Calculated properties

| Formula | Symmetry | Case | Theory | Result | experimental value |
|---|---|---|---|---|---|
| zinc-blende silicon carbide | - | +4.5% biaxial strain in the (111) plane | LAK | cell volume per atom 11 Å^3/atom | unstrained SiC (F-43m): volume 10.35 Å³/atom (diffraction) |
| TiGa₂CaO₆ | R3, no. 146 | - | GGA-PBEsol | lowest zone-centre optic mode frequency (negative when imaginary) 145.8 cm⁻¹; relative permittivity εr (electronic contribution, averaged over directions) 4.952; n_avg (long-wavelength limit, mean over directions) 2.225; birefringence (ne − no) -0.084 | - |
| Ta₂O₅ (tantalum pentoxide) | Cmmm, no. 65 | - | GGA-PBEsol | calculated smallest valence-to-conduction band gap at the same k-point 2.732 eV | Ta2O5 (Amm2): band gap 4.0 eV (powder, diffuse reflectance) |
| ZrHfPt | P4/nmm | - | PET-OMat-S (machine-learned potential) | C44 65.66 GPa; VRH Poisson's ratio 0.342; longitudinal wave speed cL in a polycrystal 4.027 km/s; vt (polycrystal) 1.973 km/s; elastic-constant Debye temperature TD 244.0 K | - |